Simulation summary

gallium phosphide (GaP) (No. 194), at 1.5 GPa | vdW-DF-cx (remark: doubtful: the gap is so narrow that the bands may be crossed or inverted) | calculated lowest direct band-gap energy E_dir: 0.587 eV [expt.: GaP (phase not stated) at ambient pressure: smallest direct gap 2.76 eV (first direct optical transition)]
Sn2GeSi7 (No. 44), +4.5% shear strain between [001] and [100] | HSE06 | calculated lowest direct band-gap energy E_dir: 0.496 eV
magnesium cadmium zinc telluride (MgCdZn2Te4) (No. 8) | HSE06@PBE | calculated lowest direct band-gap energy E_dir: 1.998 eV
Cu2In2S3Se (No. 5) | r2SCANh+D4 | calculated lowest direct band-gap energy E_dir: 0.937 eV [expt.: CuInSe0.5S1.5 (alloy, I-42d): band gap 1.33 eV (film, 295 K, optical transmission)]
La3Ti2N3O4 (No. 119) | LAK | calculated lowest direct band-gap energy E_dir: 1.611 eV
cadmium zinc telluride (CdZnTe2) (No. 160) | PBEsol | calculated lowest direct band-gap energy E_dir: 0.740 eV
Sb4Se3Te3 (No. 6), -2% uniaxial strain along [100] | PBEsol0 | calculated lowest direct band-gap energy E_dir: 1.528 eV
yttrium aluminum indium nitride (YAl2InN4) (No. 10) | HSE06 | calculated lowest direct band-gap energy E_dir: 2.701 eV